Simulation summary

crystal	symmetry	system	experiment	method	remark	result
NaLuS₂ (sodium lutetium sulfide)	No. 166	-	volume = 21.69 Å³/atom (300 K, diffraction)	r2SCAN meta-GGA	-	volume 21.6 Å³ per atom
Sc₈CAs₃S₃	No. 166	-	-	vdW-DF2	-	density of states within about 0.4 eV of the Fermi level 0.562 states/eV per atom
FeCo4Ge	-	(100) film, about 15 Å thick (on the ordered crystal's own axes), with Ni for the outermost Co	-	HSE06 hybrid DFT	-	theoretical band gap 0.00 eV
titanium molybdenum sulfide TiMo₂S₆	No. 8	nanosheet, 2 layers	-	r2SCAN+D3(BJ)	doubtful: the gap is so narrow that the bands may be crossed or inverted	theoretical smallest direct gap 0.222 eV
Ti-Ir-Al compound TiIrAl₂	No. 119	-	-	r2SCAN meta-GGA	-	formation energy -0.73 eV per atom
molybdenum boride Mo₃B₂	No. 127	Y incorporated on the Mo sublattice (12-fold site), 16.7% Y	-	SCAN+rVV10	-	density of states within about 0.4 eV of the Fermi level 0.466 states/eV per atom
Sn₃TeSe₃	No. 11	-	-	DFT-LDA	-	formation energy -0.25 eV per atom
BaBF₅	No. 31	(100)-oriented surface, 5.0 Å film	-	r2SCAN meta-GGA	-	ionization potential 9.41 eV
yttrium copper oxide Y₃CuO₆	No. 2	-	-	DFT (PBEsol)	-	formation energy -2.88 eV per atom
Zn7S4Se3	R3m	-	-	DFT (PBEsol)	-	shear modulus (Hill average) 31.54 GPa; Young's modulus (Hill average) 82.57 GPa; elastic constant C11 116.9 GPa; elastic constant C12 54.54 GPa
Al2Se3	Imm2	(110) surface, 14.5 Å film	bulk Al2Se3 (wurtzite, P63mc): band gap = 3.1 eV (298 K)	HSE06 hybrid DFT	-	theoretical band gap 3.17 eV
Sc3HfAl8	Cm	-	-	r2SCAN+D3(BJ)+SOC	-	density of states within about 0.4 eV of the Fermi level 0.443 states/eV per atom